First-principles data

Al3PAs2 (No. 119), on the lattice of Ga3PAs2 / GFN1-xTB (tight binding) / elastic constant C44: 34.06 GPa / Poisson's ratio (Hill average): 0.227 / longitudinal speed of sound in a polycrystal: 5.039 km/s / transverse speed of sound in a polycrystal: 2.994 km/s / elastic Debye temperature: 344.7 K
cubic vanadium(IV) carbide / PBEsol / elastic constant C44: 203.0 GPa / Poisson's ratio (Hill average): 0.214 / longitudinal speed of sound in a polycrystal: 10.34 km/s / transverse speed of sound in a polycrystal: 6.234 km/s / elastic Debye temperature: 996.5 K [measured: Poisson's ratio 0.22 (cubic)]
InBNP (No. 160) / PBEsol / elastic constant C44: 52.28 GPa
quartz-type germanium oxide / MACE-MPA-0 (machine-learned potential) / elastic constant C44: 31.98 GPa / Poisson's ratio (Hill average): 0.239 / longitudinal speed of sound in a polycrystal: 4.336 km/s / transverse speed of sound in a polycrystal: 2.539 km/s / elastic Debye temperature: 344.8 K [measured: C44 38.6 GPa (single crystal, Brillouin scattering), longitudinal speed of sound 4.1 km/s (α-quartz, polycrystal), transverse speed of sound 2.55 km/s (α-quartz, polycrystal); GeO2 (amorphous): Poisson's ratio 0.192, Debye temperature 307 K (from elastic constants, sound velocities)]
La2FeAlO6 (No. 123) / CHGNet 0.3.0 (machine-learned potential) / elastic constant C44: 81.12 GPa / Poisson's ratio (Hill average): 0.299 / longitudinal speed of sound in a polycrystal: 6.557 km/s / transverse speed of sound in a polycrystal: 3.510 km/s / elastic Debye temperature: 514.6 K
Al6P5As (No. 156) / GFN1-xTB (tight binding) / elastic constant C44: 31.10 GPa
Ge3SSe2 (No. 139) / PBE / elastic constant C44: 19.15 GPa / Poisson's ratio (Hill average): 0.238 / longitudinal speed of sound in a polycrystal: 4.620 km/s / transverse speed of sound in a polycrystal: 2.709 km/s / elastic Debye temperature: 319.0 K
Ga7AlBi8 (P-4m2) / PET-OMat-S (machine-learned potential) / elastic constant C44: 24.44 GPa
Cd2Ge (Fm-3m) / PBEsol / elastic constant C44: 12.39 GPa / Poisson's ratio (Hill average): 0.408 / longitudinal speed of sound in a polycrystal: 3.132 km/s / transverse speed of sound in a polycrystal: 1.234 km/s / elastic Debye temperature: 147.2 K
SnGe4Si (P3m1) / PBE (remark: doubtful) / elastic constant C44: 36.65 GPa / Poisson's ratio (Hill average): 0.326 / Vickers hardness (empirical estimate): 3.398 GPa / longitudinal speed of sound in a polycrystal: 4.259 km/s / transverse speed of sound in a polycrystal: 2.166 km/s / elastic Debye temperature: 246.4 K
In2NSb (No. 115) / LDA / elastic constant C44: 16.45 GPa
LaBiAl2O6 (No. 164) / MACE-MPA-0+D3(BJ) (machine-learned potential) / elastic constant C44: 108.6 GPa / Poisson's ratio (Hill average): 0.414
In2NP (No. 156) / PBE / elastic constant C44: 27.48 GPa / Poisson's ratio (Hill average): 0.319 / Vickers hardness (empirical estimate): 4.754 GPa / longitudinal speed of sound in a polycrystal: 4.669 km/s / transverse speed of sound in a polycrystal: 2.407 km/s / elastic Debye temperature: 290.9 K
ordered Sn0.25Ge0.375Si0.375 (No. 156) / GFN1-xTB (tight binding) / elastic constant C44: 17.63 GPa / Poisson's ratio (Hill average): 0.375 / Vickers hardness (empirical estimate): 2.701 GPa / longitudinal speed of sound in a polycrystal: 4.478 km/s / transverse speed of sound in a polycrystal: 2.003 km/s / elastic Debye temperature: 229.7 K
Ru4GeV (No. 174) / PET-OMat-S (machine-learned potential) / elastic constant C44: 95.34 GPa
Na3H6PO7 (No. 146) / MACE-MPA-0 (machine-learned potential) / elastic constant C44: 20.63 GPa / Poisson's ratio (Hill average): 0.309 / longitudinal speed of sound in a polycrystal: 5.539 km/s / transverse speed of sound in a polycrystal: 2.912 km/s / elastic Debye temperature: 456.4 K
InGaBSb3 (No. 156) / PET-OMAD-S (machine-learned potential) / elastic constant C44: 22.99 GPa / Poisson's ratio (Hill average): 0.303 / Vickers hardness (empirical estimate): 3.744 GPa / longitudinal speed of sound in a polycrystal: 3.865 km/s / transverse speed of sound in a polycrystal: 2.056 km/s / elastic Debye temperature: 229.5 K
ordered InP0.6As0.4 (No. 119) / PET-OMAD-S+D3(BJ) (machine-learned potential) / elastic constant C44: 38.76 GPa / Poisson's ratio (Hill average): 0.310 / Vickers hardness (empirical estimate): 4.266 GPa / longitudinal speed of sound in a polycrystal: 4.414 km/s / transverse speed of sound in a polycrystal: 2.315 km/s / elastic Debye temperature: 261.1 K
Bi2CoAlO6 (No. 146) / MACE-MPA-0 (machine-learned potential) / elastic constant C44: 40.27 GPa / Poisson's ratio (Hill average): 0.297 / longitudinal speed of sound in a polycrystal: 4.286 km/s / transverse speed of sound in a polycrystal: 2.304 km/s / elastic Debye temperature: 332.4 K
BaGaGeH (No. 156), on the lattice of SrGaGeH / MACE-MPA-0 (machine-learned potential) / elastic constant C44: 51.12 GPa / Poisson's ratio (Hill average): 0.280 / longitudinal speed of sound in a polycrystal: 4.638 km/s / transverse speed of sound in a polycrystal: 2.563 km/s / elastic Debye temperature: 317.6 K
B2NAs (No. 156), on the lattice of B2NP / PET-OMat-S (machine-learned potential) / elastic constant C44: 122.9 GPa
ordered CuTe0.5Se0.5 (No. 187) / MACE-MPA-0 (machine-learned potential) (remark: doubtful: it relaxed to a cell whose proportions differ from the given one's by over 8%) / elastic constant C44: 0.58 GPa
Ga5PAs4 (I-4) / PET-OMat-S (machine-learned potential) / elastic constant C44: 51.22 GPa / Poisson's ratio (Hill average): 0.237 / Vickers hardness (empirical estimate): 6.071 GPa / longitudinal speed of sound in a polycrystal: 4.896 km/s / transverse speed of sound in a polycrystal: 2.875 km/s / elastic Debye temperature: 332.7 K
Au3Al (No. 221), on the lattice of Au3Mg / PBE / elastic constant C44: 26.99 GPa / Poisson's ratio (Hill average): 0.422 / longitudinal speed of sound in a polycrystal: 3.092 km/s / transverse speed of sound in a polycrystal: 1.133 km/s / elastic Debye temperature: 146.2 K